{"formula": "Sb2S3", "sg": "R-3m", "case": "+2.4% biaxial strain in the (0001) plane", "xc": "PBE+D3(BJ)", "remark": "without LO-TO splitting", "highest zone-center phonon [cm-1]": 272}
{"formula": "ordered AuGa1.5Al0.5P3", "sg": "Cm, no. 8", "xc": "PET-OMat-S (machine-learned potential)", "lowest optical phonon at the zone centre (negative if imaginary) [cm⁻¹]": 35.83}
{"formula": "CsScNb2O7", "sg": "P4/mmm, no. 123", "xc": "DFT-PBE", "remark": "doubtful: it includes the strain energy of another functional's geometry", "formation energy [eV/atom]": -2.56}
{"formula": "ZnSc2SiO6", "sg": "I4/m, no. 87", "case": "at p = 8 GPa", "xc": "HSE06+D3(BJ)", "computed smallest direct gap [eV]": 4.057}
{"formula": "InGaAlAs3", "sg": "Imm2, no. 44", "case": "-0.5% [010] uniaxial strain", "xc": "HSE06@PBE", "computed smallest direct gap [eV]": 0.947}
{"formula": "Ga2InP2As", "sg": "P3m1, no. 156", "case": "at p = 6 GPa", "xc": "GW (G0W0@PBE)", "computed band gap [eV]": 1.14}
{"formula": "RbZn4As3", "sg": "P4/mmm", "case": "-0.75% biaxial strain in the (001) plane", "xc": "DFT-r2SCAN", "volume [Å³/atom]": 22.2, "experiment": "unstrained RbZn4As3 (P4/mmm): volume 22.52 Å³/atom (200 K, diffraction)"}
{"formula": "InBP2", "sg": "R3m, no. 160", "xc": "PET-MAD-S 1.6 (machine-learned potential)", "volume [Å³/atom]": 18.2}
{"formula": "cristobalite-like BAsO4", "case": "+2% [110] uniaxial strain", "xc": "PET-OMAD-S+D3(BJ) (machine-learned potential)", "volume [Å³/atom]": 11.5, "experiment": "unstrained BAsO4 (I-4): volume 11.26 Å³/atom (diffraction)"}
{"formula": "ordered AlP0.5Sb0.5", "sg": "P-4m2, no. 115", "case": "+2.4% shear, axes [110] and [001]", "xc": "r2SCAN+D3(BJ)", "energy relative to the unstrained cell [meV/atom]": 2.232, "shear stress [GPa]": 1.233}
{"formula": "rock-salt AgBr", "xc": "DFT-PBEsol", "remark": "without LO-TO splitting", "highest zone-center phonon [cm-1]": 88, "experiment": "highest zone-centre phonon 79 cm⁻¹ (290 K, far-infrared reflection)"}
{"formula": "Ni2CuAl3", "sg": "P4mm", "case": "+1.6% uniaxial strain along [001]", "xc": "PW91", "computed band gap [eV]": 0.00}
{"formula": "PbCd4Se5", "sg": "Imm2, no. 44", "xc": "PET-OMAD-S (machine-learned potential)", "volume [Å³/atom]": 30.0}
{"formula": "V4In2BO", "sg": "P-3m1, no. 164", "xc": "DFT-PBEsol", "density [g/cm³]": 7.052, "mean distance to the nearest neighbour [Å]": 2.249, "lattice constant a [Å]": 3.112, "lattice constant c [Å]": 12.92, "mean distance from the V site to its 3 nearest neighbours [Å]": 2.036}
{"formula": "AgAlTe2", "sg": "I-42d", "case": "+3% uniaxial strain along [100]", "xc": "DFT (LDA)", "computed smallest direct gap [eV]": 1.054, "experiment": "unstrained AgAlTe2 (chalcopyrite, I-42d): band gap 2.27 eV (300 K)"}
{"formula": "ordered W0.75Mo0.25SSe", "sg": "Pmm2, no. 25", "case": "at p = 2 GPa", "xc": "rev-vdW-DF2", "lattice constant a [Å]": 3.215, "lattice constant b [Å]": 12.39, "lattice constant c [Å]": 5.570, "density [g/cm³]": 8.169, "mean distance to the nearest neighbour [Å]": 2.473, "shortest distance from S to its first shell of neighbours [Å]": 2.415}
{"formula": "RuNbO4", "sg": "I-4m2, no. 119", "xc": "AM05", "computed band gap [eV]": 0.00}
{"formula": "Cd3Zn3S5Se", "sg": "Cm, no. 8", "case": "(001)-plane biaxial strain: +0.5%", "xc": "DFT-PBE", "computed band gap [eV]": 1.37}
{"formula": "ordered Mg0.25Cd0.25Zn0.5O", "sg": "P3m1, no. 156", "xc": "DFT (LDA)", "computed band gap [eV]": 0.50}
{"formula": "In2Ga4P5As", "sg": "Cm", "xc": "DFT-PBEsol", "volume [Å³/atom]": 22.2}
{"formula": "Cs2NaAlH6", "sg": "Fm-3m, no. 225", "xc": "revPBE", "computed band gap [eV]": 2.16}
{"formula": "Ga3AsSb2", "sg": "I-4m2", "case": "+4.5% biaxial strain in the (001) plane", "xc": "DFT (LDA)", "strain normal to the (001) plane [%]": -4.536}
{"formula": "Fe2Co3Ni3", "sg": "Fmmm, no. 69", "case": "-4.5% [010] uniaxial strain", "xc": "DFT-PBEsol", "longest distance from Fe to its first shell of neighbours [Å]": 2.512, "mean transverse strain [%]": 1.938}
{"formula": "Hf3MoN4", "sg": "Imm2", "case": "on the lattice of Hf3ZrN4", "xc": "rVV10", "computed band gap [eV]": 0.00}